1. In2HfF6 [P-3m1, No. 164]: DFT (PBE) V/N 24.8 A^3/atom
2. Rb2Na3TlSe4 [P42/nnm, No. 134], ISPIN = 1: r²SCAN+rVV10 V/N 30.2 A^3/atom
3. Co4Fe5Ge3O16 [Cm, No. 8]: r²SCAN+U V/N 10.6 A^3/atom
4. alpha-quartz-type BPO4: DFT (PBE) V/N 10.0 A^3/atom [measured: volume 9.48 Å³/atom (diffraction)]
5. KCuZr(CN2)3 [P63]: r²SCANh V/N 14.1 A^3/atom
6. Ho2Lu4O9 [Cm, No. 8]: r2SCAN meta-GGA V/N 13.1 A^3/atom
7. Ti5ReSi4 [P4/m, No. 83]: r2SCAN meta-GGA V/N 14.7 A^3/atom
8. SrPd5Sb3 [Cmcm], no spin: r2SCAN meta-GGA V/N 21.3 A^3/atom
9. CuScS2 [P3m1]: r²SCAN+rVV10 V/N 17.9 A^3/atom [measured: volume 18.40 Å³/atom (diffraction)]
10. TlCuNiF6 [F-43m, No. 216]: r²SCAN+U V/N 13.5 A^3/atom
11. RaBa2Cl6 [P-6, No. 174]: r²SCAN0 V/N 29.9 A^3/atom
12. NiMn2O6 [P-31m, No. 162]: r²SCAN+U V/N 10.9 A^3/atom